Computed values

Formula & Space group & Case & experimental value & Method & Remark & Highest optical phonon frequency at Γ [1/cm] \\
\hline
fluorite ZrO$_{2}$ & - & at a pressure of 6 GPa & ZrO2 (monoclinic, P21/c) at ambient pressure: highest zone-centre phonon = 753 cm⁻¹ (powder, Raman spectroscopy) & GGA-PBEsol & without LO-TO splitting & 586 \\
YRu$_{3}$SnSi & P$\bar{6}$m2 & - & - & PET-OMat-S (machine-learned potential) & without LO-TO splitting & 380 \\
NaInSTe & I2$_{1}$2$_{1}$2$_{1}$ & - & - & PET-OMat-S (machine-learned potential) & doubtful: it relaxed to a cell whose proportions differ from the given one's by over 8%; without LO-TO splitting & 280 \\
NiFe2 & Fm-3m & - & - & GGA-PBEsol & without LO-TO splitting & 274 \\
ZrS$_{2}$ & - & sheet & - & MACE-MPA-0 (machine-learned potential) & without LO-TO splitting & 312 \\
LaTeF & P4/nmm & - & - & PET-MAD-S 1.6 (machine-learned potential) & without LO-TO splitting & 258 \\
B2 AuMg & Pm-3m & - & - & SCAN & without LO-TO splitting & 214 \\
Pb$_{2}$Ti$_{2}$P$_{3}$Cl$_{3}$ & P$\bar{6}$m2 & - & - & GGA-PBE & without LO-TO splitting & 363 \\